How well do first-principles methods describe C12H8Br2O (Ccc2)?

Volume. Calculations give 11.78 Å³/atom with r²SCAN+rVV10. In the lab it is 12.74 Å³/atom (293 K, diffraction).